r2SCAN meta-GGA predicts that BaV2O6 (space group P-31m) has a hydrostatic pressure coefficient of the energy gap of 17.4 meV/GPa, a theoretical band-gap deformation potential dE_g/d ln V of -1.48 eV, a theoretical change in the smallest direct energy gap per unit volumetric strain of -1.02 eV and a hydrostatic bulk modulus of 84.9 GPa. Measurements on BaV2O6 (C222) find a bulk modulus of 50 GPa (powder X-ray diffraction in a diamond anvil cell below 4 GPa).
r2SCAN meta-GGA predicts that CaNb2O6 (calcium metaniobate) (space group C2/m) has a hydrostatic pressure coefficient of the energy gap of 0.7 meV/GPa, a theoretical band-gap deformation potential dE_g/d ln V of -0.07 eV, a theoretical change in the smallest direct energy gap per unit volumetric strain of 0.00 eV and a hydrostatic bulk modulus of 98.8 GPa.
r2SCAN meta-GGA predicts that IrGaSrO5 (space group C2/c) has a hydrostatic pressure coefficient of the energy gap of -3.7 meV/GPa, a theoretical band-gap deformation potential dE_g/d ln V of 0.40 eV, a theoretical change in the smallest direct energy gap per unit volumetric strain of 0.45 eV, a logarithmic derivative of the magnetic moment with respect to volume of 0.82 and a hydrostatic bulk modulus of 109 GPa.
r2SCAN+rVV10 predicts that Ag2GeF8 (space group C2/m) has a hydrostatic pressure coefficient of the energy gap of -21.2 meV/GPa, a theoretical band-gap deformation potential dE_g/d ln V of 1.04 eV, a theoretical change in the smallest direct energy gap per unit volumetric strain of 1.09 eV, a logarithmic derivative of the magnetic moment with respect to volume of 0.07 and a hydrostatic bulk modulus of 49.1 GPa.
r2SCAN+rVV10 gives C14H11Br2N (space group P21) a hydrostatic pressure coefficient of the energy gap of -38.3 meV/GPa, a theoretical band-gap deformation potential dE_g/d ln V of 0.43 eV, a theoretical change in the smallest direct energy gap per unit volumetric strain of 0.38 eV and a hydrostatic bulk modulus of 11.2 GPa.
r2SCAN+U gives MnSrF6 (space group R-3m) a hydrostatic pressure coefficient of the energy gap of 1.7 meV/GPa, a theoretical band-gap deformation potential dE_g/d ln V of -0.12 eV, a theoretical change in the smallest direct energy gap per unit volumetric strain of -0.42 eV, a logarithmic derivative of the magnetic moment with respect to volume of 0.08 and a hydrostatic bulk modulus of 67.5 GPa.
r2SCAN+U predicts that WCrBiO6 (space group P4_2nm) has a hydrostatic pressure coefficient of the energy gap of -9.1 meV/GPa, a theoretical band-gap deformation potential dE_g/d ln V of 1.65 eV, a logarithmic derivative of the magnetic moment with respect to volume of 0.25 and a hydrostatic bulk modulus of 181 GPa.
r2SCAN meta-GGA predicts that SrB2Se4 (space group Cc) has a hydrostatic pressure coefficient of the energy gap of -55.4 meV/GPa, a theoretical band-gap deformation potential dE_g/d ln V of 1.63 eV, a theoretical change in the smallest direct energy gap per unit volumetric strain of 1.82 eV and a hydrostatic bulk modulus of 29.5 GPa.
r2SCAN meta-GGA predicts that BiZrNbO6 (space group P-31c) has a hydrostatic pressure coefficient of the energy gap of -30.2 meV/GPa, a theoretical band-gap deformation potential dE_g/d ln V of 4.07 eV, a theoretical change in the smallest direct energy gap per unit volumetric strain of 3.17 eV and a hydrostatic bulk modulus of 135 GPa.
r2SCAN meta-GGA gives GaScMgS4 (space group Imma) a hydrostatic pressure coefficient of the energy gap of -2.1 meV/GPa, a theoretical band-gap deformation potential dE_g/d ln V of 0.17 eV, a theoretical change in the smallest direct energy gap per unit volumetric strain of 0.17 eV and a hydrostatic bulk modulus of 82.8 GPa.
r2SCAN+U+rVV10 predicts that WCl4 (tungsten tetrachloride) (space group P-1) has a hydrostatic pressure coefficient of the energy gap of -53.1 meV/GPa, a theoretical band-gap deformation potential dE_g/d ln V of 0.88 eV, a theoretical change in the smallest direct energy gap per unit volumetric strain of 0.89 eV, a logarithmic derivative of the magnetic moment with respect to volume of 0.09 and a hydrostatic bulk modulus of 16.7 GPa.
r2SCAN+rVV10 gives Pb8O5(PO4)2 (space group C2/m) a hydrostatic pressure coefficient of the energy gap of -17.3 meV/GPa, a theoretical band-gap deformation potential dE_g/d ln V of 0.78 eV, a theoretical change in the smallest direct energy gap per unit volumetric strain of 0.41 eV and a hydrostatic bulk modulus of 45.2 GPa.
r2SCAN+rVV10 predicts that HfTl4Te4 (space group R-3) has a hydrostatic pressure coefficient of the energy gap of -85.0 meV/GPa, a theoretical band-gap deformation potential dE_g/d ln V of 2.34 eV and a hydrostatic bulk modulus of 27.6 GPa.
r2SCAN meta-GGA predicts that La2OS2 (space group P2_1/c) has a hydrostatic pressure coefficient of the energy gap of -14.3 meV/GPa, a theoretical band-gap deformation potential dE_g/d ln V of 1.15 eV, a theoretical change in the smallest direct energy gap per unit volumetric strain of 0.73 eV and a hydrostatic bulk modulus of 80.6 GPa.
r2SCAN meta-GGA gives LaSeO3F (space group P2_1/c) a hydrostatic pressure coefficient of the energy gap of -10.7 meV/GPa, a theoretical band-gap deformation potential dE_g/d ln V of 0.51 eV, a theoretical change in the smallest direct energy gap per unit volumetric strain of -0.83 eV and a hydrostatic bulk modulus of 47.8 GPa.
r2SCAN+rVV10 gives HgGdCsSe3 (space group Cmcm) a hydrostatic pressure coefficient of the energy gap of 28.7 meV/GPa, a theoretical band-gap deformation potential dE_g/d ln V of -0.75 eV, a theoretical change in the smallest direct energy gap per unit volumetric strain of -0.75 eV, a logarithmic derivative of the magnetic moment with respect to volume of 0.01 and a hydrostatic bulk modulus of 26.2 GPa.
r2SCAN+U+rVV10 predicts that NiB2F8 (space group C2/c) has a hydrostatic pressure coefficient of the energy gap of -7.5 meV/GPa, a theoretical band-gap deformation potential dE_g/d ln V of 0.08 eV, a theoretical change in the smallest direct energy gap per unit volumetric strain of 0.07 eV, a logarithmic derivative of the magnetic moment with respect to volume of 0.00 and a hydrostatic bulk modulus of 11.2 GPa.
r2SCAN+rVV10 predicts that ZnBi2S4 (space group Fd-3m) has a hydrostatic pressure coefficient of the energy gap of -3.4 meV/GPa, a theoretical band-gap deformation potential dE_g/d ln V of 0.24 eV, a theoretical change in the smallest direct energy gap per unit volumetric strain of -1.66 eV and a hydrostatic bulk modulus of 70.0 GPa.
r2SCAN+U gives CoV2O10P2 (space group P2_1/c) a hydrostatic pressure coefficient of the energy gap of -23.9 meV/GPa, a theoretical band-gap deformation potential dE_g/d ln V of 2.11 eV, a theoretical change in the smallest direct energy gap per unit volumetric strain of 2.13 eV, a logarithmic derivative of the magnetic moment with respect to volume of 0.13 and a hydrostatic bulk modulus of 88.0 GPa.
r2SCAN+U gives Sr3LaMn2Ti2O12 (space group P1) a hydrostatic pressure coefficient of the energy gap of -17.6 meV/GPa, a theoretical band-gap deformation potential dE_g/d ln V of 3.10 eV, a theoretical change in the smallest direct energy gap per unit volumetric strain of 3.10 eV, a logarithmic derivative of the magnetic moment with respect to volume of 0.32 and a hydrostatic bulk modulus of 176 GPa.
r2SCAN meta-GGA predicts that Ag6Mo10O33 (space group P-1) has a hydrostatic pressure coefficient of the energy gap of -66.9 meV/GPa, a theoretical band-gap deformation potential dE_g/d ln V of 3.92 eV, a theoretical change in the smallest direct energy gap per unit volumetric strain of 3.15 eV and a hydrostatic bulk modulus of 58.6 GPa.
r2SCAN meta-GGA predicts that Co2NbScSb2 (space group Pmn2_1) has a hydrostatic pressure coefficient of the energy gap of 2.2 meV/GPa, a theoretical band-gap deformation potential dE_g/d ln V of -0.32 eV, a theoretical change in the smallest direct energy gap per unit volumetric strain of -0.62 eV and a hydrostatic bulk modulus of 142 GPa.
r2SCAN meta-GGA predicts that PdAgF6 (space group P-1) has a hydrostatic pressure coefficient of the energy gap of -13.7 meV/GPa, a theoretical band-gap deformation potential dE_g/d ln V of 0.48 eV, a theoretical change in the smallest direct energy gap per unit volumetric strain of -0.31 eV, a logarithmic derivative of the magnetic moment with respect to volume of 0.05 and a hydrostatic bulk modulus of 35.2 GPa.
r2SCAN+rVV10 gives C4H7LiO6 (space group P2_1/c) a hydrostatic pressure coefficient of the energy gap of -20.2 meV/GPa, a theoretical band-gap deformation potential dE_g/d ln V of 0.38 eV and a hydrostatic bulk modulus of 18.8 GPa.
r2SCAN+rVV10 gives MgSiSe3 (space group P21/c) a hydrostatic pressure coefficient of the energy gap of -13.0 meV/GPa, a theoretical band-gap deformation potential dE_g/d ln V of 0.30 eV and a hydrostatic bulk modulus of 22.8 GPa.
r2SCAN meta-GGA predicts that W2EuKO8 (space group C2/c) has a hydrostatic pressure coefficient of the energy gap of 21.1 meV/GPa, a theoretical band-gap deformation potential dE_g/d ln V of -1.85 eV, a theoretical change in the smallest direct energy gap per unit volumetric strain of -2.27 eV, a logarithmic derivative of the magnetic moment with respect to volume of 0.15 and a hydrostatic bulk modulus of 87.5 GPa.
r2SCAN meta-GGA predicts that SrGa2O4 (strontium gallate) (space group Ama2) has a hydrostatic pressure coefficient of the energy gap of 18.9 meV/GPa, a theoretical band-gap deformation potential dE_g/d ln V of -1.58 eV, a theoretical change in the smallest direct energy gap per unit volumetric strain of -1.58 eV and a hydrostatic bulk modulus of 83.9 GPa.
r2SCAN+rVV10 gives BaZrS3 (space group C2/m) a hydrostatic pressure coefficient of the energy gap of -97.1 meV/GPa, a theoretical band-gap deformation potential dE_g/d ln V of 4.28 eV, a theoretical change in the smallest direct energy gap per unit volumetric strain of 4.60 eV and a hydrostatic bulk modulus of 44.0 GPa.
r2SCAN+rVV10 predicts that Sn2Se3 (space group Pnma) has a hydrostatic pressure coefficient of the energy gap of -131 meV/GPa, a theoretical band-gap deformation potential dE_g/d ln V of 3.31 eV, a theoretical change in the smallest direct energy gap per unit volumetric strain of 2.95 eV and a hydrostatic bulk modulus of 25.2 GPa.
r2SCAN+rVV10 predicts that C18H6Mg3O12 (space group R-3) has a hydrostatic pressure coefficient of the energy gap of -31.9 meV/GPa, a theoretical band-gap deformation potential dE_g/d ln V of 2.03 eV, a theoretical change in the smallest direct energy gap per unit volumetric strain of 2.11 eV and a hydrostatic bulk modulus of 63.7 GPa.
r2SCAN+rVV10 gives C3HO6Tb (space group Pnma) (remark: 4f levels left out) a hydrostatic pressure coefficient of the energy gap of -25.7 meV/GPa, a theoretical band-gap deformation potential dE_g/d ln V of 2.20 eV, a theoretical change in the smallest direct energy gap per unit volumetric strain of 2.06 eV and a hydrostatic bulk modulus of 85.6 GPa.
r2SCAN+U predicts that Zn2V3O8 (space group R-3m) has a hydrostatic pressure coefficient of the energy gap of -3.8 meV/GPa, a theoretical band-gap deformation potential dE_g/d ln V of 0.60 eV, a theoretical change in the smallest direct energy gap per unit volumetric strain of 0.97 eV, a logarithmic derivative of the magnetic moment with respect to volume of 0.37 and a hydrostatic bulk modulus of 158 GPa.